Calculated properties

Crystal & Space group & System & experiment & Theory & Calculated electronic band gap [eV] \\
\hline
GeS (germanium(II) sulfide) & Cmcm & start: HSE06 & GeS (orthorhombic layered alpha-GeS, Pnma): band gap 1.69 eV (0 K, optical absorption) & GW (G0W0 from HSE06) & 1.0 \\
Ga2PSe & P63mc & - & - & DD-RSH-CAM with spin-orbit coupling & 1.5 \\
ZnGaAl2 & R3m & - & - & r2SCAN+rVV10 & 0.0 \\
Ag3BiO3 & R3c & - & - & DFT-HSE06 & 2.7 \\